Hf4NiSn (P4/mcc) by r²SCAN+rVV10 => N(E) within ~0.4 eV of EF 0.983 states/eV per atom
Pt3ZnPb2 (Cmcm) by r²SCAN => mean atomic volume 20 Å³ per atom
La3Ga2Ge4 (C2/m), (110) surface, 12.0 Å film by r²SCAN => N(E) within ~0.2 eV of EF 0.345 states/eV per atom
TaAlB (Cmcm), (0 0 1) surface, film thickness 6.2 Å by GGA-PBEsol => work function φ 4.3 eV
CuH3NCl (I2_13) by r²SCAN => cell parameter a 8.362 angstrom [experiment: a = 8.414 Å (146 K, diffraction)]
TlCuSe (P4/nmm), 2D sheet, 2 layers thick by HSE12s => E_vac − E_VBM 3.3 eV
Na2ScSbSe2S2 (P2/m) by PET-OMat-S+D3(BJ) (machine-learned potential) => isotropic aggregate VS 2.740 km/s, ΘD (elastic) 321.5 K
Ca2Rh4InSb3 (P-4m2), neutral V_Sb (4-fold site), 30-atom supercell by r²SCAN => mean outward relaxation of the nearest neighbours around the defect 0.048 angstrom, largest displacement of a host atom 0.222 angstrom
Mo2Ru2CN (Pm) by HSE => N(E) within ~0.4 eV of EF 0.390 states/eV per atom
Ba2InGa7 (P-4m2), neutral V_Ga (site 2 of 5), 30-atom supercell, referenced to the pure elements by GGA-PBEsol (remark: doubtful) => defect formation enthalpy ΔHf 0.9 eV
Y6AuAg5 (P2/m), Zn substituting for Au, 1 in 4 by SevenNet-0 (machine-learned potential) => energy of substitution 1.0 eV
HgCd2 (I4/mmm), (0 0 1) surface, film thickness 13.0 Å by r²SCAN => mean NN distance 2.977 angstrom, separation of the film's two opposite outermost atomic planes 11.64 angstrom, shortest interatomic contact 2.910 angstrom
Pt3Cu2Al10 (C2/m) by r²SCAN+SOC (remark: doubtful) => N(E) within ~0.4 eV of EF 0.345 states/eV per atom
Fe4Ni5 (I4/mmm), (1 0 0) surface, film thickness 15.0 Å by HSE (remark: doubtful: it includes the strain energy of another functional's geometry) => surface energy γ 2.1 J m-2
Hf2SnS2Se4 (P3m1), As_Se (site 2 of 4), site fraction 1/16 by GGA-PBEsol (remark: doubtful: the moment doesn't fit the electron count, so bands are partly filled on this k-mesh) => net spin magnetization integrated over the cell 0.510 Bohr magnetons, maximum local spin moment 0.172 Bohr magnetons
Sn5PbO8 (P2/m) by GGA-PBEsol => computed E_gap 0.0 eV
TiCoPtGa, slab model of the (100) surface, about 10 Å thick, with aluminum in place of the outermost gallium by HISS => work function φ 4.4 eV
PtNiCuAl3 (P3m1), neutral Cu_Pt, 36-atom supercell, referenced to the pure elements by GGA-PBEsol => defect formation enthalpy ΔHf 1.7 eV
Ta2NbGa2 (P4/mbm) by GGA-PBEsol => lowest zone-centre optic mode frequency (negative when imaginary) 78.12 cm^-1
YbPtGe (Pnma), (0 0 1) surface, film thickness 7.4 Å by r²SCAN => surface energy γ 1.5 J m-2
YSc2Hf3C5N (P1) by PET-OMAD-S (machine-learned potential) => GH 123.0 GPa, polycrystalline Young's modulus (Hill) 303.0 GPa, highest Gamma-point phonon wavenumber of the calculated cell 625.1 cm^-1, mixing enthalpy with respect to C2/m YSc2Hf3N6 and C2/m YSc2Hf3C6 -32.95 meV atom⁻¹, Hill-averaged Poisson ratio 0.232, polycrystalline longitudinal sound velocity 6.399 km/s
K2PdF3Br (Amm2) by r²SCAN+D3(BJ) => mean atomic volume 20 Å³ per atom
Sr2PtSn6 (P-3m1) by GGA-PBEsol => N(E) within ~0.2 eV of EF 0.465 states/eV per atom
Sn4PtS2Se8 (P3m1), neutral V_Se (site 7 of 8), 45-atom supercell by r²SCAN+rVV10 => mean outward relaxation of the nearest neighbours around the defect 0.050 angstrom, largest displacement of a host atom 0.574 angstrom